Calculated properties

compound & space group & case & observed & method & remark & calculated energy gap [eV] \\
\hline
Mg2MnSe3 & #44 & at 2 gigapascals & - & HSE06 hybrid DFT & - & 2.87 \\
FeCo2Ni & I-4m2 & -0.8% biaxial strain in the (001) plane & - & HSE06 hybrid DFT & - & 0.00 \\
Ta2WMoSe8 & #187 & - & - & r2SCAN+D3(BJ) & - & 0.00 \\
Hg5Se4Te & #160 & (0001) biaxial strain, ε = -3% & - & SOGGA11 & - & 0.00 \\
SbN9 & #148 & - & - & HSE06+D3 & - & 3.90 \\
CsTlF2 & #38 & - & - & HSE06 hybrid DFT & - & 4.33 \\
FePO & #14 & - & - & HSE06 hybrid DFT & doubtful & 1.64 \\
RuPtNi4Si6 & #25 & - & - & r2SCAN meta-GGA & - & 0.00 \\
Mg3VIr4 & #166 & - & - & vdW-DF3-opt1 & - & 0.00 \\
Ta4C3P & #166 & - & - & r2SCAN meta-GGA & - & 0.00 \\
AlGaS2 & #8 & lattice parameters set to AlGaSe2 values & - & r2SCAN0 & - & 3.33 \\
Ca2GeO4 (calcium orthogermanate) & #40 & lattice parameters set to Sr2GeO4 values & - & DD-RSH-CAM & - & 6.28 \\
CoPdSi & P4/nmm & on the lattice of PdPtSi & - & HSE06 hybrid DFT & - & 0.00 \\
C12H20CoN2O12 & C2/m & - & - & HLE16 & - & 1.00 \\
chalcopyrite cadmium germanium arsenide & #122 & (110) biaxial strain, ε = +1.5% & unstrained CdGeAs2 (I-42d): band gap = 0.53 eV & LC-ωPBE & - & 4.52 \\
Mg4Pt2Ag & R-3m & - & - & HSE03 & - & 0.00 \\
CoNiCuAl2 & #156 & at 12 gigapascals & - & HSE06 hybrid DFT & - & 0.00 \\
Pt3TeS3Se2 & #156 & - & - & rev-vdW-DF2 & - & 0.00 \\
MgAgAs-type TiPtGe & - & (110) biaxial strain, ε = +1.2% & - & PBEsol+DMFT & - & 0.74 \\
SrAl2TiO6 & R32 & on the lattice of SrAl2ZrO6 & - & HSE06 hybrid DFT & - & 3.05 \\
SrAl2O4 (strontium aluminate) & #4 & - & optical gap = 6.5 eV (onset of fundamental absorption in VUV spectra) & revM11 & - & 11.40 \\
PtPd2Tl & P4/mmm & +1.6% biaxial strain in the (001) plane & - & WC & - & 0.00 \\
Hf4CO & Imma & - & - & DFT (PBEsol) & - & 0.00 \\
CsNa2Bi & #225 & lattice parameters set to CsNa2Sb values & - & GW (G0W0 from HSE06) & - & 1.27 \\